formula & space group & system & functional & remark & result & experiment \\
\hline
CaCu5-type LaNi5 & - & - & DFT (LDA) & - & formation enthalpy -0.3 eV atom⁻¹ & formation enthalpy -161.4 kJ/mol (298 K, Al solution calorimetry) \\
Br2 Zn1 & No. 142 & - & DFT (PBE) & it relaxed far from the starting structure & formation enthalpy -0.9 eV atom⁻¹ & formation enthalpy -329.7 kJ/mol \\
AgSbO3 & Fd-3m & - & r²SCAN0 & - & calculated electronic band gap 3.5 eV & optical gap 2.3 eV (at room temperature, by spectroscopic ellipsometry, on a polished pressed pellet) \\
B3 Na1 O5 & No. 14 & - & DFT (PBEsol) & - & volume per atom 11 A^3/atom & volume 11.12 Å³/atom (diffraction) \\
1T-PtS2 & No. 164 & - & PBEsol, harmonic, on the crystal relaxed again in that & relaxed again to a c axis 7% shorter than its ground state's; without LO-TO splitting & highest Γ-point phonon frequency 327 cm^-1 & PtS2 (P-3m1): highest zone-centre phonon 343 cm⁻¹ (film, Raman) \\
tetragonal CsAuI3 perovskite & No. 139 & - & DFT (LDA) & - & formation enthalpy -0.7 eV atom⁻¹ & - \\
SrFe12O19 & P63/mmc & - & BLYP & - & calculated electronic band gap 0.0 eV & smallest direct gap 1.7 eV \\
chalcopyrite CuInSe2 & - & - & HSE06+D3 & - & calculated electronic band gap 0.9 eV & band gap 1.02 eV (chalcopyrite, 300 K) \\
Ba1 Cu1 F1 Te1 & No. 129 & - & rVV10 & - & lattice parameter a 4.474 Å; c 9.398 Å & a = 4.43, c = 9.371 Å (cell quoted from ICSD entry 245624) \\
o-Fe7C3 & No. 62 & - & AM05 & - & volume per atom 9 A^3/atom & volume 9.31 Å³/atom (diffraction) \\
Na2 O7 Ti3 & No. 11 & - & hybrid DFT (HSE06) & - & NAC-corrected ω_max at Γ 979 cm^-1 & - \\
tetragonal BaMoO4 & - & - & revPBE & - & B0 48 GPa & bulk modulus 56 GPa (scheelite, high-pressure synchrotron powder X-ray diffraction) \\
Cs2 Hg6 S7 & No. 102 & - & HSE06, corrected for spin-orbit coupling & - & calculated min. direct gap 1.40 eV & band gap 1.63 eV (tetragonal) \\
C1 Cs1 N1 S1 & No. 62 & - & AM05 & - & calculated electronic band gap 4.4 eV & - \\
Li2SiO3 & Cmc21 & - & HSE06+D3 & - & volume per atom 9 A^3/atom & volume 9.84 Å³/atom (diffraction) \\
P2 Se6 Sn2 & No. 14 & - & vdW-DF3-opt2 & - & lattice parameter a 6.909 Å; cell parameter along the b axis 7.641 Å; c 11.620 Å; angle β between lattice vectors a and c 124.61 degrees & a = 6.808, b = 7.682, c = 11.667 Å (single crystal, 293 K, single-crystal X-ray diffraction, on the paper's own axes) \\
NaCl-type RbI & - & - & optB86b-vdW & - & B0 12 GPa & bulk modulus 10.49 GPa (NaCl structure, ultrasonic) \\
gupeiite (Fe3Si) & - & - & PBE0 & - & B0 123 GPa & - \\
rhombohedral perovskite CsGeI3 & - & using the r2SCAN-rVV10 relaxed structure & evGW0 & - & calculated electronic band gap 1.5 eV & band gap 1.63 eV \\
CsCl-type TlBr & Pm-3m & - & LAK & - & volume per atom 34 A^3/atom & volume 31.52 Å³/atom (diffraction) \\
La1 Ni1 & No. 63 & - & PBE+D3 & - & volume per atom 22 A^3/atom & - \\
Eu1 Li1 P1 Se4 & No. 40 & - & DFT (PBE) & - & spin magnetic moment μS on the europium atom 6.78 μ_B & - \\
B4 C1 & No. 8 & at the r2SCAN geometry & DD-RSH-CAM & - & calculated min. direct gap 4.37 eV & B4 C1 (icosahedral, R-3m): band gap 2.0 eV \\
Ge1 K4 P4 S12 & No. 15 & - & DFT (PBEsol) & - & lattice parameter a 12.007 Å; cell parameter along the b axis 7.870 Å; c 23.163 Å; angle β between lattice vectors a and c 99.94 degrees & - \\
perovskite KCuF3 & No. 140 & - & PBE+D3 & - & volume per atom 14 A^3/atom & volume 13.49 Å³/atom (diffraction) \\
Cu6 La4 Mn1 S10 & No. 2 & at the r2SCAN geometry & hybrid DFT (HSE06) & - & calculated electronic band gap 2.5 eV & - \\
Ba3Ho2P4S16 & Pbcn & - & revPBE & - & formation enthalpy -1.1 eV atom⁻¹ & - \\
PrAlO3 & R-3c & - & r²SCAN0 & - & formation enthalpy -3.6 eV atom⁻¹ & - \\
Al1 B1 O4 Pb1 & No. 62 & - & rev-vdW-DF2 & - & formation enthalpy -2.5 eV atom⁻¹ & - \\
monoclinic LaPO4 & - & - & revTPSS & - & B0 110 GPa & bulk modulus 117 GPa (polycrystal) \\
wurtz-stannite Cu2ZnSiS4 & - & - & DFT (PBE) & - & lattice parameter a 7.384 Å; cell parameter along the b axis 6.466 Å; c 6.164 Å & a = 7.437, b = 6.4, c = 6.139 Å (single crystal, 296 K, single-crystal X-ray diffraction, on the paper's own axes) \\
spinel ZnCr2S4 & - & - & r²SCANh & - & volume per atom 18 A^3/atom & volume 17.78 Å³/atom (diffraction) \\